* MgAl2O4 (magnesium aluminate) (R3m, #160), -3.6% strain along [11-20], no Poisson relaxation: HSEsol calculated energy band gap 6.9 eV
* Cu2Au9Mn (P4/mmm, #123): r2SCAN density of states within about 0.4 eV of the Fermi energy 0.319 states/eV per atom, near-EF spin polarization -17.05 %, highest spin magnetic moment among all atomic sites 4.314 Bohr magnetons
* Ruddlesden–Popper V2Sr3O7: SOGGA11 calculated energy band gap 0.0 eV
* Ga4Ru2TaTi (P4mm, #99): AM05 density of states within about 0.2 eV of the Fermi energy 0.678 states/eV per atom
* VTi2Si2 (P4/mbm, #127): LDA (VWN) density of states within about 0.2 eV of the Fermi energy 0.564 states/eV per atom
* AuOF (C2/m, #12): PBEsol V/N 15 Å³/atom
* TaCrSr2O6 (P4/mcc, #124): r2SCANh (remark: not the ground state) highest spin magnetic moment among all atomic sites 2.802 Bohr magnetons, median optical transition energy E_med 9.007 eV
* monoclinic barium bismuthate (C2/m, #12), +3% axial strain in the [001] direction: HSE06 V/N 17 Å³/atom [observed: unstrained BaBiO3 (C2/m): volume 16.42 Å³/atom (diffraction)]
* Mn3TaHf2 (R-3m, #166): PBEsol wavenumber of the lowest-lying optical phonon at the Brillouin zone centre (negative if imaginary) 97.73 cm-1
* LuIn3 (Pm-3m), on the lattice of NpIn3: r2SCAN calculated energy band gap 0.0 eV [observed: unstrained LuIn3 (AuCu3 type, Pm-3m): band gap 0 eV (a metal, no gap)]
* FeSc2CaO6 (R-3, #148): WC (remark: doubtful: it includes the strain energy of another functional's geometry) E_f -2.7 eV/atom
* CO2 (carbon dioxide) (Pbcn, #60): optB86b-vdW calculated energy band gap 6.5 eV
* WMoRuCo5 (C2), -2.4% uniaxial strain along [010]: r2SCAN maximum first-shell bond length around ruthenium 2.607 Å, ⟨ε⊥⟩ 0.653 %
* WMo2Ge2 (P4/mbm, #127), at the lattice parameters of Ti2WGe2: PBEsol+DMFT maximum long-time d-shell magnetic moment in the paramagnetic phase 0.178 Bohr magnetons, max. d-shell μ_inst 1.776 Bohr magnetons, quasiparticle mass enhancement factor m*/mb 1.125
* Al2In3P3Sb2 (Imm2, #44), -0.5% axial strain in the [100] direction: r2SCAN hole eff. mass (directional harmonic avg.) 0.200 m0, strain energy per atom 0.200 meV per atom, tension-positive uniaxial stress -0.471 GPa
* rocksalt cobalt mononitride: PBEsol+DMFT maximum long-time d-shell magnetic moment in the paramagnetic phase 0.317 Bohr magnetons, max. d-shell μ_inst 1.391 Bohr magnetons, quasiparticle mass enhancement factor m*/mb 1.466
* CdMgGe (F-43m, #216), +2.25% strain along [111], no Poisson relaxation: r2SCAN+D3(BJ)-ATM+SOC strain energy per atom 3.762 meV per atom, tension-positive uniaxial stress 2.424 GPa
* Hg4PbMg2Se7 (R3m, #160): r2SCAN E_f -0.6 eV/atom
* TiZr4C2Se (P-6m2, #187): PBEsol V/N 17 Å³/atom
* VPd3 (Pm-3m), +4.5% uniaxial strain along [001]: TPSS density of states within about 0.2 eV of the Fermi energy 1.006 states/eV per atom, Fermi velocity averaged over the Fermi surface 2.385 10⁵ m/s, near-EF spin polarization 81.90 %, highest spin magnetic moment among all atomic sites 1.363 Bohr magnetons, strain energy per atom 12.94 meV per atom, tension-positive uniaxial stress 6.867 GPa
* SiH4 (silane) (C2/c, #15): GW (G0W0 from r2SCAN) calculated energy band gap 9.3 eV
* Ga4Se3S (P63mc, #186), P = 1.5 GPa: r2SCAN+D3(BJ) calculated Eg^dir 1.542 eV
* Au2Ca2AsSb (P3m1, #156): LDA (remark: doubtful: it includes the strain energy of another functional's geometry) E_f -0.9 eV/atom
* karrooite (magnesium dititanate) (Cmcm, #63): rigid-ion Morse (force field) V/N 12 Å³/atom [observed: volume 11.37 Å³/atom (diffraction)]
* Pd8Te (I4/mmm, #139), +2.25% axial strain in the [110] direction: r2SCAN lattice parameter a 8.348 Å, unit cell dimension c 4.048 Å, density 11.54 g/cm³, mean NN distance 2.766 Å, minimum first-shell distance around Pd 2.758 Å, maximum first-shell bond length around palladium 2.879 Å
* Sr4PBr5 (C2/m, #12): PET-MAD-S 1.6 (machine-learned potential) V/N 36 Å³/atom
* Al4Ta3 (I4/mmm, #139), at the lattice parameters of Mo3Al4: r2SCAN mean NN distance 2.666 Å, mean bond length between the Ta site and its 14 nearest neighbours 2.887 Å
* AlNiCo2 (P4/mmm, #123): PBEsol+SOC density of states within about 0.2 eV of the Fermi energy 1.193 states/eV per atom, highest spin magnetic moment among all atomic sites 1.373 Bohr magnetons, largest orbital moment magnitude on any atom 0.078 Bohr magnetons
* GaAgSO (P1, #1), P1 atomic arrangement with 60% mixed pairs: SevenNet-0 (machine-learned potential) Voigt–Reuss–Hill shear modulus 15.39 GPa, Young's modulus (Voigt–Reuss–Hill average) 42.13 GPa, highest Gamma-point phonon wavenumber of the calculated cell 651.1 cm-1, Poisson's ratio (Voigt–Reuss–Hill average) 0.369, polycrystalline longitudinal elastic wave velocity vl 3.739 km s⁻¹, polycrystalline transverse sound velocity 1.705 km s⁻¹
* MgPt2Al (P4/mmm): PET-OMAD-S (machine-learned potential) E_f -0.9 eV/atom
* In4Au9 (P-43m, #215), under biaxial strain of +3% in the (001) plane: PBEsol calculated energy band gap 0.0 eV
* CH4N2Se (P-421m, #113), under biaxial strain of +1% in the (001) plane: r2SCAN+D4 (remark: doubtful: the result may have an error that comes from the set-up or the analysis) electron effective mass m* 2.06 m0